DFT results

1. tetragonal CrFePt6 [P4/mmm]: PBEsol+DMFT largest lasting moment of a d shell in the paramagnet 3.587 μB, largest instantaneous moment of a d shell 3.818 μB
2. orthorhombic Ir4Cu3Ni [Fmm2]: DFT (PBEsol) density of states within about 0.4 eV of the Fermi level 1.005 states/eV per atom, energy of mixing from IrNi and IrCu in the Pmmn structure 8.051 meV/atom
3. orthorhombic ScFeCo2Sb2 [Pmn2_1], Rh-for-Co substitution (RhCo) (next to 1 Fe, 4 Sb and 3 Sc), 1/8 substitution: r2SCAN+rVV10 density of states within about 0.4 eV of the Fermi level 0.482 states/eV per atom, spin polarisation near the Fermi level 33.36 %, net spin moment of the cell 12.17 μB, largest spin moment on one atom 3.134 μB
4. tetragonal ZnTa2O6 (zinc tantalate) [P4_2/mnm], (001)-oriented surface, 13.7 Å thick film: AM05 ionization potential 7.02 eV
5. Rh2CoAl3 [P4/mmm]: OFR2 density of states within about 0.4 eV of the Fermi level 0.275 states/eV per atom, spin polarisation near the Fermi level 23.72 %, largest spin moment on one atom 0.471 μB
6. tetragonal Pd7AlGe2 [I4/mmm], neutral vacant Pd site (VPd) (11-fold site), 30-atom supercell: r2SCAN+D3(BJ) density of states within about 0.4 eV of the Fermi level 0.301 states/eV per atom
7. orthorhombic cobalt diselenide [Pnnm], Al-for-Co substitution (AlCo), 1/8 substitution: hybrid DFT (HSE06) (remark: doubtful: the cell isn't fully relaxed) substitution energy -0.94 eV
8. tetragonal TaRuRhGa [I-4m2]: DFT (PBEsol) volume 14.5 Å³ per atom
9. cubic MgHfCuZn(110) surface [F-43m], 4.5 Å thick film: DFT (r2SCAN) mean distance to the nearest neighbour 2.688 Å, distance between the film's outermost nuclei 2.953 Å, shortest distance between two atoms 2.585 Å
10. monoclinic Bi4S5Se [C2/m]: DFT (PBEsol) (remark: without LO-TO splitting) highest zone-center phonon frequency 270 cm⁻¹
11. rhombohedral barium bismuthate(11-20) surface [R-3], 9.3 Å thick film: hybrid DFT (HSE06) calculated band gap 1.57 eV
12. V3Ni [Pm-3n], W substituting for Ni, 1 in 8: DFT (r2SCAN) substitution energy 0.69 eV
13. BaPdS2, (110)-oriented film, t ≈ 11 Å, outermost Ba atoms replaced with Pb: hybrid DFT (HSE06) calculated band gap 1.58 eV
14. Ga3AlP2As2 [P-4m2], Ge substituting for As, 1 in 8: DFT (r2SCAN) lattice constant a 3.921 Å, lattice constant c 11.22 Å, mean distance from the doped site to its 4 nearest neighbours 2.434 Å, change in volume per atom 0.143 %
15. hexagonal Cu3Sn(11-20) surface [P6_3/mmc], 13.7 Å thick film: hybrid DFT (HSE06) calculated band gap 0.00 eV [expt.: bulk Cu3Sn (Cmcm): band gap = 0 eV (metallic, no gap)]
16. In2S2Se [C2/c]: hybrid DFT (HSE06) calculated widest gap near the Fermi level 0.884 eV, calculated gap between filled and empty levels 0.884 eV